DFT (PBE) run on cubic Ge3N4 [#220] finished: calculated E_g (direct) = 1.629 eV
HSE06@PBE run on MgZnO2 [C2/m], -3.6% uniaxial strain along [100], other dimensions held finished: calculated E_g (direct) = 4.622 eV; vs experiment: MgZnO2 (alloy, P63mc): band gap = 4.5 eV (film)
HSE06@PBE run on InGaP2 [P3m1], -3% uniaxial strain along [1-100] finished: calculated E_g (direct) = 1.209 eV; vs experiment: unstrained Ga0.5In0.5P (alloy, F-43m): band gap = 1.9 eV (298 K, direct, random alloy (disordered Ga/In))
GW (G₀W₀@PBE) run on cubic WO3 [#221] finished: calculated E_g (direct) = 2.098 eV; vs experiment: WO3 (P21/c): smallest direct gap = 3.5 eV (direct optical gap, photoelectrochemical)
HSE06 hybrid DFT run on TiPt2S2Se4, atomically thin sheet finished: calculated E_g (direct) = 1.486 eV
HSE06@PBE run on InGa2N3 [P3m1], +1.2% uniaxial strain along [1-100] finished: calculated E_g (direct) = 1.484 eV
rev-vdW-DF2 run on trigonal Mo2S3Se [#156] finished: calculated E_g (direct) = 1.281 eV
HSE06@PBE run on tetragonal Sr2BiNbO6 [#87], at a pressure of 2.5 GPa finished: calculated E_g (direct) = 3.402 eV
DFT (PBEsol) run on monoclinic Zn3In2Si3N8 [#6], uniaxially strained by -0.5% along [100] finished: calculated E_g (direct) = 0.670 eV
HSE06@PBE run on rhombohedral ZnZrO3 [#161] finished: calculated E_g (direct) = 5.593 eV
HSE06 hybrid DFT run on orthorhombic BaPbPI [#25] finished: calculated E_g (direct) = 1.465 eV
DFT (PBEsol) run on HfSnSiGeTe8, sheet (remark: doubtful: the gap is so narrow that the bands may be crossed or inverted) finished: calculated E_g (direct) = 0.123 eV
DFT (PBE) run on wurtzite LiF [#186], -2% equibiaxial strain in (11-20) finished: calculated E_g (direct) = 7.800 eV; vs experiment: unstrained LiF (Fm-3m): band gap = 14.2 eV (bulk)
r2SCAN meta-GGA run on TaBiV2O10 [Pm] finished: calculated E_g (direct) = 1.043 eV
HSE06 hybrid DFT run on triclinic Zr2Br3Cl5 [#1], +2% equibiaxial strain in (001) finished: calculated E_g (direct) = 4.258 eV
HSE06 hybrid DFT run on trigonal HfTiS4 [#164], +1% equibiaxial strain in (0001) finished: calculated E_g (direct) = 1.020 eV